Formula, Space group, System, Theory, Remark, Result, experiment
LaLuTa2S8, "Cm, monoclinic", using the LaScTa2S8 cell parameters, PBE, -, mean nearest-neighbour distance 2.428 angstrom; average of the 5 shortest interatomic distances from the Lu site 2.599 angstrom, -
Li3Co2AuO6, "C2/m, monoclinic", -, PBEsol, -, average of the 6 shortest interatomic distances from the Au site 2.309 angstrom, -
HfWO5, Pm, -, PBE, -, V/N 14.0 Å³/atom, -
Pt7PdGeSi7, Pm, +0.75% uniaxial strain along [001], SevenNet-0 (machine-learned potential), -, elastic strain energy 0.205 meV per atom; tension-positive uniaxial stress 0.615 GPa, -
ordered Ge2.5Si0.5N4, "R-3m, rhombohedral", biaxially strained by +2% in the (0001) plane, PBEsol, -, out-of-plane strain ε⊥ for the (0001) orientation -0.564 %, -
Mo2S3Se, P3m1, -0.5% uniaxial strain along [11-20], GFN1-xTB (tight binding), doubtful: it relaxed to a cell whose proportions differ from the given one's by over 8%, elastic strain energy 0.181 meV per atom; tension-positive uniaxial stress -0.647 GPa, -
NbW2Si6, Fmmm, -, PBEsol, -, V/N 13.7 Å³/atom, -
CdSnSb2, I-42d, -, PBE, -, isotropic shear modulus μ (Hill approximation) 16.96 GPa; E_VRH 44.02 GPa; elastic stiffness coefficient c11 51.74 GPa; elastic stiffness coefficient c12 28.71 GPa; elastic stiffness coefficient c13 28.62 GPa; elastic stiffness coefficient c33 51.09 GPa, -
hexagonal germanium dioxide, -, -, LDA, -, calculated electronic band gap 3.71 eV, "band gap = 6.6 eV (hexagonal, quartz type)"
wurtzite GaAs, P63mc, at 2 GPa, PBE, -, directionally averaged hole effective mass (harmonic mean) 0.069 m0, GaAs (F-43m) at ambient pressure: hole mass = 0.5 m_e (averaged)
PdNi2, "Immm, orthorhombic", biaxially strained by +2% in the (010) plane, PBEsol, -, maximum first-shell Pd–neighbour separation r_max 2.657 angstrom; out-of-plane strain ε⊥ for the (010) orientation -2.899 %, -
rock-salt strontium sulfide, "Fm-3m, cubic", -, r²SCAN, -, isotropic shear modulus μ (Hill approximation) 35.17 GPa; E_VRH 86.22 GPa; elastic stiffness coefficient c11 119.5 GPa; elastic stiffness coefficient c12 18.85 GPa; elastic stiffness coefficient c44 27.57 GPa, -
gamma-TiCu, P4/nmm, -2% uniaxial strain along [001], EAM (force field), -, V/N 14.8 Å³/atom, unstrained TiCu (P4/nmm): volume = 14.22 Å³/atom (diffraction)
MoWS2Se2, P-6m2, -, optB86b-vdW, doubtful, directionally averaged hole effective mass (harmonic mean) 0.821 m0, -
ordered InTe0.25Se0.5S0.25, "Fmm2, orthorhombic", -, LDA, -, formation energy -0.37 eV atom⁻¹, -
ordered Sc0.5In0.25Ga0.25N, "C2, monoclinic", -, LDA (VWN), doubtful: it includes the strain energy of another functional's geometry, E − E(Pmm2 ordering) 4.620 meV per atom, -